Calculated properties

Within PBEsol, the yttrium nitride Y4N3 (space group R-3m) is found to have a volume of 16.9 Å³ per atom.
Within HSE06, Sc3As2S (space group C2/m) is found to have a volume of 19.4 Å³ per atom.
Within r²SCAN, intermetallic Ba3Pb5 (space group Cmcm) is found to have a volume of 37.4 Å³ per atom. Experimentally, it has a volume of 35.91 Å³/atom (diffraction).
Within MACE-MPA-0 (machine-learned potential), Ca4AsP7 (space group Cm) is found to have a volume of 20.9 Å³ per atom.
Within PBEsol, SnSi3C (space group Imm2) is found to have a volume of 18.2 Å³ per atom.
Ba2Bi2O2Te3 (space group C2/m) was studied in SevenNet-0 (machine-learned potential), where its volume equals 31.4 Å³ per atom.
Within PBEsol, the barium nickel platinum oxide Ba2NiPtO6 (space group P3m1) is found to have a volume of 14.1 Å³ per atom.
intermetallic Hf2Co2Zn (space group Immm) was studied in r²SCAN, where its volume equals 15.2 Å³ per atom.